First-principles data

According to r²SCAN, tetragonal B₂Nb₃ (P4/mbm, tetragonal) (+2% axial strain in the [110] direction) has a lattice constant a of 6.252 Å, a lattice constant c of 3.278 Å, a density of 7.786 g/cm³, a mean distance to the nearest neighbour of 2.236 Å, a shortest distance from Nb to its first shell of neighbours of 2.449 Å and a longest distance from Nb to its first shell of neighbours of 2.844 Å. When unstrained B2Nb3 (P4/mbm) is measured, the density is 8 g/cm³ (X-ray). When unstrained B2Nb3 (U3Si2 type, P4/mbm) is measured, a = 6.185, c = 3.281 Å. According to r²SCAN, tetragonal Cu₃Pt (P4/nmm, tetragonal) (-2.4% isotropic strain within the (001) plane) has a lattice constant a of 2.658 Å, a lattice constant c of 14.09 Å, a density of 12.87 g/cm³, a mean distance to the nearest neighbour of 2.536 Å, a shortest distance from Pt to its first shell of neighbours of 2.637 Å and a longest distance from Pt to its first shell of neighbours of 2.834 Å. According to r2SCAN+D3(BJ), orthorhombic C₂H₂N₂S (Pnma, orthorhombic) has a lattice constant a of 9.779 Å, a lattice constant b of 6.036 Å, a lattice constant c of 6.631 Å, a density of 1.461 g/cm³, a mean distance to the nearest neighbour of 1.191 Å and a shortest distance from H to its first shell of neighbours of 1.017 Å. At the HSE level, hexagonal lanthanum oxide shows a lattice constant a of 3.919 Å, a lattice constant c of 6.139 Å, a density of 6.626 g/cm³, a mean distance to the nearest neighbour of 2.430 Å, a shortest distance from O to its first shell of neighbours of 2.356 Å and a longest distance from O to its first shell of neighbours of 2.725 Å. Experiment gives it a = 3.937, c = 6.13 Å (hexagonal) and a density of 6500 kg/m³. At the GGA-PBEsol level, NaAlSe2 (I4/mcm) shows a lattice constant a of 7.540 Å, a lattice constant c of 6.308 Å, a density of 3.851 g/cm³ and a mean distance to the nearest neighbour of 2.602 Å. When it is measured, a = 7.76, c = 6.16 Å (diffraction cell quoted from ICSD 44704). According to GGA-PBEsol, InBr (Cmcm) (-1.5% biaxial strain in the (010) plane) has a lattice constant a of 4.400 Å, a lattice constant b of 12.15 Å, a lattice constant c of 4.412 Å, a density of 5.484 g/cm³, a mean distance to the nearest neighbour of 3.002 Å and a shortest distance from Br to its first shell of neighbours of 3.002 Å. In the lab, InBr (Cmcm) shows a = 4.46, b = 12.39, c = 4.73 Å (diffraction, on the paper's own axes). In the lab, unstrained InBr (orthorhombic, Cmcm) shows a density of 4.96 g/cm³. According to GGA-PBEsol, tetragonal IrMn (P4/mmm, tetragonal) (+1% isotropic strain within the (001) plane) has a lattice constant a of 2.687 Å, a lattice constant c of 3.550 Å, a density of 16.02 g/cm³, a mean distance to the nearest neighbour of 2.600 Å, a shortest distance from Mn to its first shell of neighbours of 2.600 Å and a longest distance from Mn to its first shell of neighbours of 2.687 Å. In experiments on unstrained IrMn (P4/mmm), a = 2.726, c = 3.643 Å (diffraction). At the r²SCAN level, rhombohedral Ag₂Cu₄Ni (R3m, rhombohedral) (10 GPa) shows a lattice constant a of 2.616 Å, a lattice constant c of 43.77 Å, a density of 10.15 g/cm³, a mean distance to the nearest neighbour of 2.495 Å, a shortest distance from Ni to its first shell of neighbours of 2.428 Å and a longest distance from Ni to its first shell of neighbours of 2.649 Å. According to r²SCAN, Sn3Ge2Si7 (P3m1) has a lattice constant a of 4.077 Å, a lattice constant c of 20.00 Å, a density of 4.025 g/cm³, a mean distance to the nearest neighbour of 2.433 Å, a shortest distance from Si to its first shell of neighbours of 2.340 Å and a longest distance from Si to its first shell of neighbours of 2.604 Å. According to r²SCAN, monoclinic GeSc₄Se₃ (P2/c, monoclinic) (-2% isotropic strain within the (001) plane) has a lattice constant a of 6.604 Å, a lattice constant b of 7.617 Å, a lattice constant c of 6.800 Å, a density of 5.020 g/cm³, a mean distance to the nearest neighbour of 2.671 Å and a shortest distance from Sc to its first shell of neighbours of 2.633 Å. At the r²SCAN level, Ba2In5Al3 (P-4m2) (at 1 GPa) shows a lattice constant a of 4.802 Å, a lattice constant c of 11.68 Å, a density of 5.731 g/cm³, a mean distance to the nearest neighbour of 2.962 Å, a shortest distance from Al to its first shell of neighbours of 2.714 Å and a longest distance from Al to its first shell of neighbours of 2.785 Å. According to r²SCAN, orthorhombic CoV₁₁ (Immm, orthorhombic) has a lattice constant a of 4.243 Å, a lattice constant b of 5.921 Å, a lattice constant c of 12.31 Å, a density of 6.652 g/cm³, a mean distance to the nearest neighbour of 2.516 Å and a shortest distance from V to its first shell of neighbours of 2.513 Å. According to r²SCAN, tetragonal BaCd₆Zn (P4/mmm, tetragonal) (+2% isotropic strain within the (110) plane) has a lattice constant a of 4.695 Å, a lattice constant c of 9.467 Å, a density of 6.986 g/cm³, a mean distance to the nearest neighbour of 2.922 Å, a shortest distance from Zn to its first shell of neighbours of 2.797 Å and a longest distance from Zn to its first shell of neighbours of 2.797 Å. At the r²SCAN level, orthorhombic Ag₂Al (Cmmm, orthorhombic) (-1% axial strain in the [010] direction) shows a lattice constant a of 4.189 Å, a lattice constant b of 12.35 Å, a lattice constant c of 3.806 Å, a density of 8.186 g/cm³, a mean distance to the nearest neighbour of 2.782 Å and a shortest distance from Al to its first shell of neighbours of 2.767 Å. Experimentally, unstrained Ag2Al (Mg type (hP2), P63/mmc) has a density of 8.12 g/cm³. According to HSE, monoclinic Cd₂MgTe₃ (Cc, monoclinic) has a lattice constant a of 7.993 Å, a lattice constant b of 13.84 Å, a lattice constant c of 7.999 Å, a density of 5.031 g/cm³, a mean distance to the nearest neighbour of 2.810 Å and a β of the conventional cell of 109.5 °. At the r²SCAN level, monoclinic ordered Hf₀.₂₅Ti₀.₇₅Se₂ (C2/m, monoclinic) shows a lattice constant a of 11.59 Å, a lattice constant b of 7.267 Å, a lattice constant c of 6.473 Å, a density of 5.811 g/cm³, a mean distance to the nearest neighbour of 2.523 Å and a β of the conventional cell of 90.11 °. At the r²SCAN level, trigonal CHf₂N₃Zr₂ (P3m1, trigonal) shows a lattice constant a of 3.184 Å, a lattice constant c of 10.98 Å, a density of 10.23 g/cm³, a mean distance to the nearest neighbour of 2.271 Å, a shortest distance from Zr to its first shell of neighbours of 2.275 Å and a longest distance from Zr to its first shell of neighbours of 2.348 Å. According to r²SCAN, B11 TiAu (P4/nmm) has a lattice constant a of 3.327 Å, a lattice constant c of 6.091 Å, a density of 12.06 g/cm³, a mean distance to the nearest neighbour of 2.722 Å, a shortest distance from Ti to its first shell of neighbours of 2.722 Å and a longest distance from Ti to its first shell of neighbours of 3.327 Å. In the lab, it shows a = 3.335, c = 6.028 Å. According to HSE, tetragonal MoO₈SiY₂ (I4̄, tetragonal) has a lattice constant a of 5.022 Å, a lattice constant c of 10.99 Å, a density of 5.152 g/cm³ and a mean distance to the nearest neighbour of 1.813 Å. At the HSE level, trigonal TlNO₂ (thallium nitrite) (P3₁21, trigonal) (-1.2% isotropic strain within the (0001) plane) shows a lattice constant a of 5.618 Å, a lattice constant c of 7.588 Å, a density of 6.014 g/cm³, a mean distance to the nearest neighbour of 1.657 Å, a shortest distance from Tl to its first shell of neighbours of 2.876 Å and a longest distance from Tl to its first shell of neighbours of 3.318 Å. In experiments on unstrained TlNO2 (P3121), a = 5.549, c = 7.323 Å (neutron powder diffraction). In experiments on unstrained TlNO2 (Pm-3m), the density is 5.7 g/cm³ (298 K). According to r²SCAN, orthorhombic K₂MnS₂ (Ibam, orthorhombic) has a lattice constant a of 6.864 Å, a lattice constant b of 12.67 Å, a lattice constant c of 6.273 Å, a density of 2.402 g/cm³, a mean distance to the nearest neighbour of 2.732 Å and a shortest distance from S to its first shell of neighbours of 2.440 Å. Measurements on K2MnS2 (Ibam) find a = 6.932, b = 12.636, c = 6.179 Å (diffraction, on the paper's own axes). According to r²SCAN, monoclinic ordered CoSi₀.₅Ge₀.₅ (Cm, monoclinic) (+1.6% axial strain in the [001] direction) has a lattice constant a of 11.13 Å, a lattice constant b of 3.666 Å, a lattice constant c of 4.908 Å, a density of 7.391 g/cm³, a mean distance to the nearest neighbour of 2.340 Å and a shortest distance from Si to its first shell of neighbours of 2.315 Å. At the r2SCAN+rVV10 level, tetragonal ordered Sn₀.₆₂₅Ge₀.₃₇₅O (P4mm, tetragonal) (+1.5% isotropic strain within the (001) plane) shows a lattice constant a of 3.769 Å, a lattice constant c of 18.19 Å, a density of 6.038 g/cm³, a mean distance to the nearest neighbour of 2.159 Å, a shortest distance from Sn to its first shell of neighbours of 2.211 Å and a longest distance from Sn to its first shell of neighbours of 2.217 Å. According to r²SCAN, tetragonal Cu₄GaY₅ (P4/mmm, tetragonal) (-1.2% axial strain in the [001] direction) has a lattice constant a of 3.495 Å, a lattice constant c of 17.25 Å, a density of 6.056 g/cm³, a mean distance to the nearest neighbour of 3.003 Å, a shortest distance from Cu to its first shell of neighbours of 2.992 Å and a longest distance from Cu to its first shell of neighbours of 3.016 Å. According to r²SCAN, cubic Li₇Pt (Fm3̄m, cubic) has a lattice constant a of 7.913 Å, a density of 3.266 g/cm³, a mean distance to the nearest neighbour of 2.798 Å, a shortest distance from Li to its first shell of neighbours of 2.798 Å and a longest distance from Li to its first shell of neighbours of 2.798 Å. According to r²SCAN, orthorhombic CuRu₄Ta₃ (Pmmm, orthorhombic) has a lattice constant a of 3.232 Å, a lattice constant b of 4.316 Å, a lattice constant c of 8.647 Å, a density of 13.91 g/cm³, a mean distance to the nearest neighbour of 2.628 Å and a shortest distance from Ta to its first shell of neighbours of 2.554 Å. According to r²SCAN, orthorhombic Al₂In₃P₃Sb₂ (Imm2, orthorhombic) (+1% axial strain in the [100] direction) has a lattice constant a of 4.286 Å, a lattice constant b of 4.243 Å, a lattice constant c of 29.74 Å, a density of 4.513 g/cm³, a mean distance to the nearest neighbour of 2.555 Å and a shortest distance from Al to its first shell of neighbours of 2.435 Å. According to r²SCAN, monoclinic PtRh₆ (C2/m, monoclinic) (+1.6% axial strain in the [010] direction) has a lattice constant a of 8.497 Å, a lattice constant b of 3.880 Å, a lattice constant c of 6.016 Å, a density of 13.74 g/cm³, a mean distance to the nearest neighbour of 2.665 Å and a shortest distance from Rh to its first shell of neighbours of 2.651 Å. At the r²SCAN level, monoclinic InNa₄S₈ScY₂ (C2/m, monoclinic) shows a lattice constant a of 13.43 Å, a lattice constant b of 7.777 Å, a lattice constant c of 7.977 Å, a density of 3.300 g/cm³, a mean distance to the nearest neighbour of 2.714 Å and a β of the conventional cell of 124.0 °. According to r²SCAN, Ti4N3SO (Cm) (-0.8% biaxial strain in the (001) plane) has a lattice constant a of 9.990 Å, a lattice constant b of 2.976 Å, a lattice constant c of 7.935 Å, a density of 4.436 g/cm³, a mean distance to the nearest neighbour of 2.057 Å and a shortest distance from N to its first shell of neighbours of 2.012 Å. At the HSE06+D3 level, CSe2 (P42/mnm) (at 2 GPa) shows a lattice constant a of 5.206 Å, a lattice constant c of 5.856 Å, a density of 3.556 g/cm³, a mean distance to the nearest neighbour of 1.681 Å, a shortest distance from C to its first shell of neighbours of 1.681 Å and a longest distance from C to its first shell of neighbours of 1.681 Å. At the r²SCAN level, orthorhombic MoNb₃Ta₂W₆ (Immm, orthorhombic) shows a lattice constant a of 4.544 Å, a lattice constant b of 9.092 Å, a lattice constant c of 9.630 Å, a density of 15.36 g/cm³, a mean distance to the nearest neighbour of 2.769 Å and a shortest distance from Nb to its first shell of neighbours of 2.761 Å.